DFT results

Cd2ZnTe3 (space group P3m1, #156); LDA; computed Eg: 0.38 eV
ordered Hg0.75Zn0.25Te (space group P-4m2, #115); r2SCAN; volume per atom: 33.6 Å3/atom
WVS2Te2 (space group P3m1), +3% biaxial strain in the (0001) plane; PBE+D3(BJ); density of states at the Fermi level: 0.376 states/eV per atom; spin polarisation of the electronic states near the Fermi level: -67.25 %; largest local magnetic moment (spin contribution): 0.664 μ_B; strain energy per atom: 20.84 meV per atom; ⟨σ∥⟩ (tension positive): 5.412 GPa
Pb3TiZr2O9 (space group Cmmm); r2SCAN (remark: doubtful); hole effective mass mh* harmonically averaged over directions: 0.529 m₀
orthorhombic RuTe2, +3.6% uniaxial deformation along [100]; PBE (remark: without LO-TO splitting); highest optical phonon frequency at Γ: 226 1/cm; vs experiment: unstrained RuTe2 (Pa-3): highest zone-centre phonon 247 cm⁻¹ (single crystal, 80 K, far-infrared reflectance peak)
NiB (space group Cmcm, #63), +0.75% uniaxial deformation along [001]; LDA; volume per atom: 7.7 Å3/atom; vs experiment: unstrained NiB (Cmcm): volume 8.02 Å³/atom (diffraction)
Ga6AsN5 (space group P31m), +0.8% biaxial strain in the (0001) plane; PBE; volume per atom: 13.5 Å3/atom
MgZnO2 (space group Cm); r2SCAN; volume per atom: 11.8 Å3/atom
Ti2Si3C5 (space group P3m1); SevenNet-0 (machine-learned potential) (remark: without LO-TO splitting); highest optical phonon frequency at Γ: 841 1/cm
Hf3VO8 (space group Immm); PBEsol; volume per atom: 11.7 Å3/atom
NbVO4 (space group Cmmm, #65); HSE06; largest local magnetic moment (spin contribution): 1.847 μ_B
AlN (space group F-43m, #216), -1.6% isotropic strain within the (001) plane; PBE; lowest Γ-point phonon frequency excluding acoustic modes (imaginary reported as negative): 644.5 1/cm; direction-averaged optical dielectric constant: 4.634; vs experiment: unstrained AlN (zinc blende, F-43m): electronic permittivity 4.2